Computed values

1. Ga$_{2}$Al$_{2}$PAs$_{3}$ (Amm2, #38): PBEsol V/N 22 Å^3/atom
2. Cs2Sn2Cl3Br3 (Pmmm): r²SCAN reciprocal of the direction-averaged inverse hole effective mass 0.089 m₀
3. KNO3 phase IV (Pnma), +1% biaxial strain in the (001) plane: LDA calculated E$_{g}$^dir 2.827 eV
4. fcc hafnium metal: r²SCAN V/N 22 Å^3/atom; vs observed: Hf (P63/mmc): volume = 22.38 Å³/atom (diffraction)
5. Cd$_{2}$SeS (P$\bar{4}$m2, #115), ε_[100] = -1%, uniaxial: CHGNet 0.3.0+D3(BJ) (machine-learned potential) lowest optical phonon frequency at Γ (imaginary shown as negative) 45.29 cm-1
6. NaAuO (Cmme, #67): PBEsol (remark: doubtful) reciprocal of the direction-averaged inverse hole effective mass 1.454 m₀
7. Li3Fe4SbO8 (C2/m): PBE+U largest on-site spin moment 3.720 μB
8. GaN (gallium(III) nitride) (P6$_{3}$/mmc, #194): WC calculated VBM–CBM gap 1.0 eV; vs observed: GaN (phase not stated): band gap = 3.4 eV (direct, approximate)
9. LaYSc$_{2}$O$_{6}$ (Cm, #8): HSE06 calculated E$_{g}$^dir 4.949 eV
10. CaZnSi$_{2}$O$_{6}$ clinopyroxene: r²SCAN reciprocal of the direction-averaged inverse hole effective mass 2.406 m₀
11. FeTa$_{2}$O$_{6}$ (ferrous tantalate) (P4$_{2}$/mnm, #136), alternating spin-up and spin-down (001) planes: PBEsol+U magnetization M 0.0 μ_B/atom
12. Pb2CuTeO6 (Fm-3m): PBEsol mass density 9.292 g cm⁻³, average nearest-neighbor distance 2.121 Å, a-axis length 7.945 Å, average Pb-site bond length (12 nearest neighbors) 2.809 Å
13. LiPt$_{2}$ (Fd$\bar{3}$m, #227): PBE V/N 17 Å^3/atom; vs observed: volume = 18.29 Å³/atom (diffraction)
14. Cu$_{3}$CoNi$_{2}$P$_{3}$ (Amm2, #38), biaxial ε$_{∥}$ = -1.5%, (010) plane: MS2 density of states at the Fermi energy 0.508 states/eV per atom
15. Sc2TaVO8 (I-4), +1.5% biaxial strain in the (001) plane: r²SCAN (remark: doubtful) conduction-band effective mass 3.58 m₀
16. ZrSi$_{2}$O$_{6}$ (C222, #21), under biaxial strain of +3.6% in the (001) plane, other dimensions fixed: r²SCAN conduction-band effective mass 0.74 m₀
17. Ta$_{3}$W$_{2}$C$_{5}$ (C2/m, #12), biaxial ε$_{∥}$ = -1.5%, (001) plane: PBE DOS within ~0.2 eV of E$_{F}$ 0.360 states/eV per atom
18. RePtNiGa (F$\bar{4}$3m, #216): MACE-MPA-0 (machine-learned potential) (remark: not the ground state) V/N 14 Å^3/atom
19. TaNb$_{3}$S$_{8}$ (P2/m, #10): SevenNet-l3i5 (machine-learned potential) arithmetic mean of the Voigt and Reuss shear moduli 32.50 GPa, modulus of elasticity (Hill average) 83.24 GPa
20. GeCSi6 (Pm), -4.5% biaxial strain in the (001) plane: PBE V/N 17 Å^3/atom
21. HfTa$_{5}$C$_{6}$ (C2/m, #12): PBE formation energy -0.7 eV atom⁻¹
22. Heusler Ni$_{2}$MnSn (Fm$\bar{3}$m, #225), biaxial ε$_{∥}$ = -1.6%, (111) plane: BLYP magnetization M 1.0 μ_B/atom; vs observed: unstrained Ni2MnSn (L21, Fm-3m): saturation moment per atom = 1.05 μB (spontaneous magnetisation at 4.2 or 5 K)
23. BN (boron nitride) (Fmm2, #42), ε_[100] = -1.2%, uniaxial: r2SCAN+rVV10 reciprocal of the direction-averaged inverse hole effective mass 0.920 m₀, E$_{strain}$ 3.652 meV atom⁻¹, tension-positive uniaxial stress -10.84 GPa
24. CaSnSe$_{2}$ (R$\bar{3}$m, #166), biaxial ε$_{∥}$ = +1.5%, (11$\bar{2}$0) plane: SevenNet-l3i5 (machine-learned potential) E$_{strain}$ 2.952 meV atom⁻¹, average in-plane normal stress (+ tensile, − compressive) 1.113 GPa
25. Cr$_{3}$MnSi$_{4}$ (R3, #146), biaxial ε$_{∥}$ = -1.6%, (0001) plane: LDA DOS within ~0.2 eV of E$_{F}$ 1.062 states/eV per atom, DOS spin polarization near E$_{F}$ 2.97 %, E$_{strain}$ 9.266 meV atom⁻¹, average in-plane normal stress (+ tensile, − compressive) -7.886 GPa
26. In$_{4}$PbTe$_{3}$ (I4/mcm, #140): PBE0 (remark: doubtful: the k-points may have missed a band edge, or a crossing of bands) calculated E$_{g}$^dir 1.249 eV
27. NaAg3I4 (P-43m), +0.75% biaxial strain in the (001) plane: PBEsol mass density 4.921 g cm⁻³, average nearest-neighbor distance 2.837 Å, distance from sodium to the closest atom in its first coordination shell 3.015 Å, maximum first-shell bond length around sodium 3.015 Å, strain along the (001) plane normal -1.242 %
28. CuAu-ordered InGaP$_{2}$, +1.5% [110] uniaxial strain, lateral dimensions fixed: PBEsol E$_{strain}$ 1.611 meV atom⁻¹, tension-positive uniaxial stress 1.625 GPa
29. SnSe$_{2}$ (tin(IV) selenide), two-dimensional (2D) nanosheet: PBEsol reciprocal of the direction-averaged inverse hole effective mass 0.341 m₀
30. Zr$_{3}$CrN$_{4}$ (Pm$\bar{3}$m, #221): SevenNet-0 (machine-learned potential) bulk modulus B$_{0}$ 283 GPa
31. TaSi (Cmmm): LAK (remark: doubtful: it includes the strain energy of another functional's geometry) formation energy -0.1 eV atom⁻¹
32. LuInN2 (P4/mmm): PET-OMAD-S (machine-learned potential) V/N 13 Å^3/atom